DFT results

MoNbTi2O8 [C2/m], -2% biaxial strain in the (010) plane | PBE | net spin moment: 0.19 μB per atom
Ca2Cu3O4Cl2 [I4/mmm] | HSE06 | net spin moment: 0.27 μB per atom
Ge2MoCrTe6, sheet | PBE | net spin moment: 0.60 μB per atom
NiZnSi2O6 [C2/c] | PBE+U | net spin moment: 0.20 μB per atom
grattarolaite (Fe3PO7) [R3m], -1.2% biaxial strain in the (0001) plane | mBJ (remark: not the ground state) | net spin moment: 1.36 μB per atom
MnSe [P63/mmc], +3.6% biaxial strain in the (11-20) plane | PBEsol (remark: not the ground state) | net spin moment: 2.05 μB per atom
CdCl2-type nickel diiodide [R-3m] | LDA+U (remark: not the ground state) | net spin moment: 0.67 μB per atom
VGe3 [Pm-3n] | LDA | net spin moment: 0.35 μB per atom
MnZnS2 [Cm] | PBE | net spin moment: 0.00 μB per atom
Sc2CoSiN4 [P-6m2] | PBEsol | net spin moment: 0.15 μB per atom
LaFeS3 [R3m], at 4.5 GPa | BLYP | net spin moment: 0.00 μB per atom
Mn3Co20C6 [Fm-3m] | PBE | net spin moment: 0.94 μB per atom
tetrataenite (NiFe), at 10 GPa | PBEsol | net spin moment: 1.53 μB per atom [observed: Fe0.5Ni0.5 (alloy, Fm-3m) at ambient pressure: saturation moment per atom = 1.65 μB (magnetisation)]
CrTaO4 [Cmmm] | HSE06 | net spin moment: 0.50 μB per atom
V3Mn3Ga5 [P63/mmc] | PBE | net spin moment: 0.47 μB per atom
Mo3Fe3AlGe [Pm], +2.4% biaxial strain in the (010) plane | PBE | net spin moment: 0.80 μB per atom
VNbSe4 [P21/c] | r2SCAN | net spin moment: 0.33 μB per atom
MnPd2As [Fm-3m] | PBE+D2 | net spin moment: 1.05 μB per atom
HfTiV2O8 [Cmm2], +2% biaxial strain in the (010) plane | r2SCAN | net spin moment: 0.17 μB per atom
V3Te2Se [P-6m2] | r2SCAN | net spin moment: 1.37 μB per atom
Li2V3GaO8 [P2/c] | PBE+U | net spin moment: 0.29 μB per atom
TiCo2Al [P4/mmm], -4.5% uniaxial strain along [001] | PBE | net spin moment: 0.21 μB per atom [observed: unstrained TiCo2Al (L2_1, Fm-3m): saturation moment per atom = 0.177 μB]
cobalt monoaluminide [R-3m], spins alternating (11-20) planes | PBE | net spin moment: 0.00 μB per atom
VSSe, two-dimensional (2D) nanosheet, on the lattice of TiSSe | HSE06 | net spin moment: 0.33 μB per atom